Simulation summary

Task: estimate the r2SCAN result for TiFeSi [Pnma].
Answer: volume per atom 13 Å^3/atom
In the lab, TiFeSi (Ima2) shows a volume of 13.23 Å³/atom (diffraction).

Task: estimate the r2SCAN result for Ba$_2$Ir$_2$Pt$_2$B [Imm2].
Answer: volume per atom 21 Å^3/atom

Task: estimate the r2SCAN+rVV10 result for K$_2$Mn$_2$CrS$_4$ [Ibam].
Answer: volume per atom 22 Å^3/atom

Task: estimate the PBE result for LiIrBeSi [F-43m].
Answer: volume per atom 12 Å^3/atom